MACE-MPA-0+D3(BJ) (machine-learned potential) predicts that Sn₂LaTaO₆ (tin lanthanum tantalum oxide) in R3̄, No. 148 has a shear modulus (Hill average) of 15.84 GPa, a Young's modulus (Hill average) of 44.55 GPa, an elastic constant C11 of 120.9 GPa, an elastic constant C12 of 109.4 GPa, an elastic constant C13 of 39.80 GPa and an elastic constant C33 of 113.4 GPa.
DFT (PBE) gives Pb₂HgSe₃ (lead mercury selenide) in P3̄m1, No. 164 (at a pressure of 1.5 GPa) a volume of 27.2 Å³/atom.
SevenNet-0 (machine-learned potential) gives InAlO₃ (indium aluminum oxide) in R32, No. 155 (uniaxial [0001] strain of +0.75%) an energy relative to the unstrained cell of 0.394 meV/atom and a uniaxial stress, positive in tension of 1.554 GPa.
PBE+U gives K₂CdFeF₆ (potassium cadmium iron fluoride) in P4/mmm, No. 123 a magnetic moment of 0.00 μB/atom.
Measurements on unstrained IrO2 (P42/mnm) find a volume of 10.68 Å³/atom (diffraction). DFT (PBEsol) gives rutile-type IrO₂ (uniaxial [001] strain of -1%) a volume of 10.5 Å³/atom.
In the lab, InP (F-43m) shows a shear modulus of 34.3 GPa (isotropic average of measured elastic constants), a Young's modulus of 86 GPa, a C11 of 102.2 GPa (zinc blende, 300 K), a C12 of 57.6 GPa (cubic ZnS structure) and a C44 of 46 GPa (single crystal, 298 K). DFT-LDA gives zinc-blende InP in F-43m a shear modulus (Hill average) of 33.51 GPa, a Young's modulus (Hill average) of 86.61 GPa, an elastic constant C11 of 98.40 GPa, an elastic constant C12 of 55.12 GPa and an elastic constant C44 of 44.92 GPa.
r2SCAN meta-GGA predicts that HgZn₇SeTe₇ in Pm, No. 6 (uniaxial [001] strain of -2%) has a hole mass (harmonic mean over directions) of 0.273 m_e, an energy relative to the unstrained cell of 3.149 meV/atom and a uniaxial stress, positive in tension of -1.750 GPa.
GFN1-xTB (tight binding) gives h-BN in P6₃/mmc, No. 194 (+3% equibiaxial strain in (0001)) an electron effective mass of 0.72 m_e.
r2SCAN meta-GGA gives Hf₃WGe₃Si₅ in P2, No. 3 a density of 9.411 g/cm³, a mean distance to the nearest neighbour of 2.614 Å, a lattice constant a of 4.990 Å, a lattice constant b of 8.613 Å, a lattice constant c of 5.076 Å and a β of the conventional cell of 119.4 °.
As measured, Si0.5Ge0.5 (diamond-type random alloy, Fd-3m) has a highest zone-centre phonon of 490 cm⁻¹ (film, 300 K, Raman scattering). DFT (PBE) gives ordered Si₀.₅Ge₀.₅ in R3m, No. 160 (+1.6% equibiaxial strain in (0001)) (remark: without LO-TO splitting) a highest zone-center phonon of 434 cm-1.
DFT (PBE) predicts that Mg₃CdZn₂O₆ (magnesium cadmium zinc oxide) in P3m1, No. 156 (+1% [112̄0] uniaxial strain, lateral dimensions fixed) has a mean distance to the nearest neighbour of 2.016 Å, a shortest distance from Cd to its first shell of neighbours of 2.166 Å and a longest distance from Cd to its first shell of neighbours of 2.274 Å.
Experiment gives unstrained NiSi2 (Fm-3m) a volume of 13.17 Å³/atom (diffraction). AM05 predicts that fluorite-type NiSi₂ (+1.5% equibiaxial strain in (001)) has a volume of 13.1 Å³/atom.
DFT (PBE) predicts that KLiTa2O6 in R32 has a calculated smallest direct gap of 2.612 eV.
DFT (PBEsol) predicts that tetragonal SrTiO3 in I4/mcm (-1.5% uniaxial strain along [001]) has an energy relative to the unstrained cell of 2.477 meV/atom and a uniaxial stress, positive in tension of -4.411 GPa.
PET-OMAD-S (machine-learned potential) predicts that PbGe (lead germanide) in F4̄3m, No. 216 has a volume of 31.6 Å³/atom.
r2SCAN meta-GGA gives Ti2TaVSi4 in Pmmm a density of states within about 0.2 eV of the Fermi level of 0.486 states/eV per atom.
optB88-vdW gives VHfSiN in R3m, No. 160 (fixed TiHfSiN cell) a density of states within about 0.2 eV of the Fermi level of 0.815 states/eV per atom and a mean Fermi velocity of 3.145 10⁵ m/s.
MACE-MPA-0 (machine-learned potential) predicts that HfMoN₂ (hafnium molybdenum nitride) in P3̄m1, No. 164 has a shear modulus (Hill average) of 115.9 GPa, a Young's modulus (Hill average) of 302.8 GPa, an elastic constant C11 of 364.2 GPa, an elastic constant C12 of 153.7 GPa, an elastic constant C13 of 211.0 GPa and an elastic constant C33 of 525.9 GPa.
MS2 gives ScAlO₃ (scandium aluminum oxide) in I4/mcm, No. 140 a calculated smallest direct gap of 3.147 eV.
LAK gives Lu₂MoN₂O₂ in P6̄m2, No. 187 (at a pressure of 2.5 GPa) a density of states within about 0.2 eV of the Fermi level of 0.150 states/eV per atom and a largest spin moment on one atom of 1.216 μB.
HSE06 hybrid DFT predicts that Pb₄SnS₃Te₂ in I4mm, No. 107 (remark: doubtful: the step to a band edge, which was taken from another method's bands, may not hold here) has a calculated band gap of 0.22 eV.
DFT (PBE) gives alpha-cristobalite SiO₂ in P4₁2₁2, No. 92 (uniaxial [001] strain of -1%) an energy relative to the unstrained cell of 0.422 meV/atom and a uniaxial stress, positive in tension of -0.457 GPa.
r2SCAN meta-GGA predicts that Cd4SSe2Te in P3m1 (+0.75% biaxial strain in the (0001) plane) has a strain normal to the (0001) plane of -0.662 %.
DFT (PBE) predicts that TaCr₄C₅ (tantalum chromium carbide) in R3̄m, No. 166 (FM spin arrangement) has a calculated band gap of 0.00 eV.